Computed values

GaCl₂ (gallium(II) chloride) in Pnna, #52, +3% (001) biaxial strain by PET-OMat-S (machine-learned potential) -> volume 33.2 Å³/atom [experimental value: unstrained GaCl2 (Pnna): volume = 27.92 Å³/atom (diffraction)]
Cu₂TlTe₂ in I4/mmm, #139 by PBE -> volume 25.4 Å³/atom
Ta2TiC3 in C2/m by PBEsol -> volume 10.6 Å³/atom
HfC (hafnium monocarbide) in P6₃/mmc, #194 by PET-MAD-S 1.6 (machine-learned potential) -> volume 14.9 Å³/atom
CuBiNF in P3m1, #156 by r²SCAN -> volume 16.9 Å³/atom
Ge₅Si₆C₅ in Cm, #8 by LDA -> volume 14.1 Å³/atom
La₅LuO₉ in P3m1, #156 by PBE -> volume 16.0 Å³/atom
K₂GeF₆ (potassium fluorogermanate) in P3̄m1, #164, uniaxial strain ε = +1% along [0001] by MACE-MPA-0+D3(BJ) (machine-learned potential) -> volume 14.5 Å³/atom [experimental value: unstrained K2GeF6 (P-3m1): volume = 14.13 Å³/atom (diffraction)]